Computed values

Crystal & Space group & System & experiment & Functional & Remark & Result \\
\hline
PdPtSi$_{2}$ & P4mm & +0.5% uniaxial strain along [100] & - & PBEsol & - & density of states within about 0.2 eV of the Fermi level 0.188 states/eV per atom; mean Fermi velocity 7.377 10⁵ m/s; energy relative to the unstrained cell 0.122 meV/atom; uniaxial stress, positive in tension 0.524 GPa \\
SnVMoS$_{6}$ & P3m1 & at 3 GPa & - & HSE06 & - & density of states within about 0.2 eV of the Fermi level 0.108 states/eV per atom; spin polarisation near the Fermi level 34.94 %; largest spin moment on one atom 1.214 μB \\
Y$_{5}$CoHg$_{4}$ & P4/mmm & at 0.5 GPa & - & PBEsol & - & density of states within about 0.2 eV of the Fermi level 0.886 states/eV per atom; spin polarisation near the Fermi level -4.68 %; largest spin moment on one atom 0.935 μB \\
Co$_{2}$B & I4/mcm & +1% uniaxial strain along [110] & unstrained Co2B (tetragonal CuAl2-type, I4/mcm): ordered moment 0.8 μB (for Co) & HSE06 & doubtful: the cells may differ in a second way, such as a distortion that only some of them made, so their differences needn't come from the stated change & density of states within about 0.2 eV of the Fermi level 0.173 states/eV per atom; spin polarisation near the Fermi level 3.60 %; largest spin moment on one atom 1.698 μB; energy relative to the unstrained cell 0.407 meV/atom; uniaxial stress, positive in tension 3.503 GPa \\
CoPd$_{2}$PtS$_{6}$ & R$\bar{3}$ & - & - & HSE06 & - & density of states within about 0.2 eV of the Fermi level 0.336 states/eV per atom \\
Ir5Ga3 & Cmmm & - & - & r²SCAN & - & density of states within about 0.2 eV of the Fermi level 0.641 states/eV per atom \\
WB4 & Immm & - & - & TM & - & density of states within about 0.2 eV of the Fermi level 0.084 states/eV per atom \\
Pd5Ag & C2/m & +2% biaxial strain in the (001) plane, other dimensions held & - & LDA & - & density of states within about 0.2 eV of the Fermi level 1.720 states/eV per atom; energy relative to the unstrained cell 15.89 meV/atom; mean in-plane stress, positive in tension 8.334 GPa \\
Nb4Mo3Ir2 & P-3m1 & - & - & r²SCAN & - & density of states within about 0.2 eV of the Fermi level 0.831 states/eV per atom \\
Mn5Ga2Al & I4/mmm & - & - & rVV10 & not the ground state & density of states within about 0.2 eV of the Fermi level 0.715 states/eV per atom; spin polarisation near the Fermi level -26.73 %; shear modulus (Hill average) 67.05 GPa; Young's modulus (Hill average) 175.5 GPa; elastic constant C11 216.5 GPa; elastic constant C12 112.1 GPa \\
TaNbN & P4/nmm & - & - & BEEF-vdW & - & density of states within about 0.2 eV of the Fermi level 0.591 states/eV per atom; shear modulus (Hill average) 108.0 GPa; Young's modulus (Hill average) 283.4 GPa; elastic constant C11 421.6 GPa; elastic constant C12 166.2 GPa; elastic constant C13 181.9 GPa \\
V$_{2}$Cr$_{2}$Al$_{5}$ & Immm & -1% biaxial strain in the (001) plane & - & LDA & - & density of states within about 0.2 eV of the Fermi level 1.039 states/eV per atom; largest spin moment on one atom 0.000 μB \\
Fe$_{2}$Ga$_{2}$O$_{5}$ & P$\bar{3}$m1 & - & - & PBEsol+SOC & - & density of states within about 0.2 eV of the Fermi level 0.338 states/eV per atom; largest spin moment on one atom 3.653 μB; largest orbital moment on one atom, in size 0.054 μB \\
Sr$_{2}$Au$_{2}$InGa$_{5}$ & C2 & on the lattice of Sr2Zn2InGa5 & - & HSE06 & - & density of states within about 0.2 eV of the Fermi level 0.315 states/eV per atom \\
W$_{2}$TiSe$_{6}$ & P$\bar{6}$m2 & on the lattice of W2TiS6 & - & HSE06 & - & density of states within about 0.2 eV of the Fermi level 0.075 states/eV per atom \\
Eu$_{2}$Co$_{3}$RuSi$_{4}$ & C222 & - & - & r²SCAN & - & density of states within about 0.2 eV of the Fermi level 0.808 states/eV per atom; spin polarisation near the Fermi level 55.73 %; largest spin moment on one atom 6.708 μB \\
Mn$_{7}$Ni & Pmmm & +4.5% biaxial strain in the (001) plane, other dimensions held & - & PBEsol & doubtful & density of states within about 0.2 eV of the Fermi level 1.251 states/eV per atom; spin polarisation near the Fermi level 5.10 %; largest spin moment on one atom 2.252 μB; energy relative to the unstrained cell 40.86 meV/atom; mean in-plane stress, positive in tension 12.19 GPa \\
Al$_{2}$GaP$_{2}$As & I4mm & +1.5% biaxial strain in the (110) plane & - & PBEsol & - & density of states within about 0.2 eV of the Fermi level 0.435 states/eV per atom; energy relative to the unstrained cell 4.792 meV/atom; mean in-plane stress, positive in tension 2.911 GPa \\
TaPtS4 & P2/m & - & - & r2SCAN+D3(BJ) & - & density of states within about 0.2 eV of the Fermi level 0.530 states/eV per atom \\
La$_{2}$Au$_{6}$In & Fm$\bar{3}$m & on the lattice of Sr2Au6In & - & LDA & doubtful & density of states within about 0.2 eV of the Fermi level 0.542 states/eV per atom \\
Ti$_{3}$Au$_{2}$In & P4/mmm & - & - & PBEsol & - & density of states within about 0.2 eV of the Fermi level 1.143 states/eV per atom; spin polarisation near the Fermi level 0.04 % \\
PtPd$_{2}$Tl & P4/mmm & +1.6% biaxial strain in the (001) plane & - & HSE06 & - & density of states within about 0.2 eV of the Fermi level 0.444 states/eV per atom; mean Fermi velocity 6.186 10⁵ m/s \\
TaMoCo & I4mm & - & - & r²SCAN & - & density of states within about 0.2 eV of the Fermi level 0.682 states/eV per atom; mean Fermi velocity 3.547 10⁵ m/s; spin polarisation near the Fermi level 28.96 %; largest spin moment on one atom 1.813 μB \\
Hf6CN2 & P-31m & - & - & PBEsol & - & density of states within about 0.2 eV of the Fermi level 0.867 states/eV per atom \\
TiNb$_{2}$Ga$_{3}$ & Cmmm & - & - & PBEsol & - & density of states within about 0.2 eV of the Fermi level 0.431 states/eV per atom; shear modulus (Hill average) 54.77 GPa; Young's modulus (Hill average) 146.7 GPa; Poisson's ratio (Hill average) 0.339; longitudinal speed of sound in a polycrystal 5.364 km/s; transverse speed of sound in a polycrystal 2.646 km/s \\
Y2Al3Si2 & C2/m & -3.6% biaxial strain in the (100) plane, other dimensions held & - & PBEsol & - & density of states within about 0.2 eV of the Fermi level 0.292 states/eV per atom; energy relative to the unstrained cell 39.23 meV/atom; mean in-plane stress, positive in tension -10.14 GPa \\
Ge$_{4}$SiC & P3m1 & at 15 GPa & - & GAM & - & density of states within about 0.2 eV of the Fermi level 0.143 states/eV per atom \\
PdCo$_{2}$Sn$_{4}$ & C2/m & -0.8% biaxial strain in the (100) plane & - & HSE06 & - & density of states within about 0.2 eV of the Fermi level 0.372 states/eV per atom \\
TaAu$_{3}$ & Pm$\bar{3}$m & - & - & LDA & - & density of states within about 0.2 eV of the Fermi level 1.743 states/eV per atom; mean Fermi velocity 2.093 10⁵ m/s \\
W3Mo4 & Fmm2 & at 6 GPa & - & PBEsol & - & density of states within about 0.2 eV of the Fermi level 0.573 states/eV per atom \\
WSiSe & P4/nmm & - & - & LDA & - & density of states within about 0.2 eV of the Fermi level 0.389 states/eV per atom \\
RuCo$_{3}$ & P4/mmm & on the lattice of MnCo3 & - & PBEsol & doubtful & density of states within about 0.2 eV of the Fermi level 1.428 states/eV per atom \\